Calculated properties

Q: What does r2SCAN+rVV10 give for LaSb3O9 (Cmcm, #63)?
A: The mean atomic volume is 13 Å3/atom.
Measurements on LaSb3O9 (P21/m) find a volume of 13.25 Å³/atom (293 K, diffraction).

Q: What does r2SCAN give for Al28MgO42 (P1, #1) (spin-paired calculation)?
A: The mean atomic volume is 9 Å3/atom.

Task: estimate the r2SCAN+U result for BiSc7Cr8Te8O48 (P-1).
Answer: mean atomic volume 11 Å3/atom

Task: estimate the HSE06 result for Y2Te5 (Cmcm, #63).
Answer: mean atomic volume 30 Å3/atom

Q: What does r2SCAN+rVV10 give for CuTa (P4/nmm, #129)?
A: The mean atomic volume is 15 Å3/atom.

Task: estimate the r2SCAN result for Cr47SnC48 (P-62m).
Answer: mean atomic volume 8 Å3/atom

Q: What does r2SCAN+rVV10 give for La2I2Cl (R-3m, #166)?
A: The mean atomic volume is 34 Å3/atom.

Q: What does r2SCAN+U give for inverse spinel Fe2MgO4 (Imma, #74)?
A: The mean atomic volume is 10 Å3/atom.
When Fe2MgO4 (P4122) is measured, the volume is 9.98 Å³/atom (diffraction).

Task: estimate the r2SCAN result for Pd5MnSi (P4/mmm, #123).
Answer: mean atomic volume 15 Å3/atom

Task: estimate the r2SCAN result for SrCu2Zn3 (Cmcm).
Answer: mean atomic volume 18 Å3/atom

Task: estimate the r2SCAN result for Nb2NiMg2O8 (C2/c, #15).
Answer: mean atomic volume 11 Å3/atom

Task: estimate the r2SCANh result for Sn7GeO16 (C2, #5).
Answer: mean atomic volume 11 Å3/atom

Task: estimate the r2SCAN result for Ti5VN4 (Pmmm).
Answer: mean atomic volume 11 Å3/atom

Q: What does r2SCANh give for AlGa7Ag8O16 (P1, #1)?
A: The mean atomic volume is 13 Å3/atom.

Q: What does r2SCAN give for MoLa2N3 (C2/m, #12)?
A: The mean atomic volume is 16 Å3/atom.

Task: estimate the r2SCAN result for KZnP (P63/mmc).
Answer: mean atomic volume 24 Å3/atom
As measured, KZnP (P63/mmc) has a volume of 24.48 Å³/atom (diffraction).

Q: What does r2SCAN give for TiMgBi2O6 (R3, #146)?
A: The mean atomic volume is 13 Å3/atom.

Task: estimate the r2SCAN result for HgGd2 (I4/mmm, #139).
Answer: mean atomic volume 29 Å3/atom

Q: What does r2SCAN+U give for GeMoO2 (P2/c, #13)?
A: The mean atomic volume is 14 Å3/atom.

Q: What does r2SCAN+rVV10 give for Er2TeS2 (Pnma, #62)?
A: The mean atomic volume is 23 Å3/atom.

Q: What does r2SCAN give for Ta11CrN12 (R32, #155) (spin-paired calculation)?
A: The mean atomic volume is 11 Å3/atom.

Task: estimate the r2SCANh result for Sn3MnCd4Ag8Se12S4 (Cm, #8).
Answer: mean atomic volume 27 Å3/atom

Task: estimate the PBEsol result for Nb5Ta3 (P4/mmm, #123).
Answer: mean atomic volume 18 Å3/atom

Task: estimate the HSE06 result for orthorhombic CrVO4 (Cmcm).
Answer: mean atomic volume 12 Å3/atom
In experiments on CrVO4 (Cmcm), the volume is 11.38 Å³/atom (diffraction).

Task: estimate the HSE06 result for ScBiCa2O6 (P21/c, #14).
Answer: mean atomic volume 13 Å3/atom

Q: What does r2SCANh give for Ga8ZnMg15P8N32 (P1, #1)?
A: The mean atomic volume is 11 Å3/atom.

Q: What does r2SCAN+rVV10 give for In2BaTe4 (I422, #97)?
A: The mean atomic volume is 37 Å3/atom.

Task: estimate the PBE0 result for IrAg3La2Ca3F18 (Pm, #6).
Answer: mean atomic volume 14 Å3/atom

Task: estimate the r2SCAN+U result for orthorhombic CaTiO3 (Pnma).
Answer: mean atomic volume 11 Å3/atom
Measurements on it find a volume of 11.17 Å³/atom (diffraction).

Q: What does r2SCAN give for Rh2Si (I4/mcm, #140)?
A: The mean atomic volume is 13 Å3/atom.

Task: estimate the r2SCAN result for Tm2Co3Si (P63/mmc).
Answer: mean atomic volume 15 Å3/atom

Q: What does r2SCAN give for Al2Ga2La (I4/mmm, #139)?
A: The mean atomic volume is 20 Å3/atom.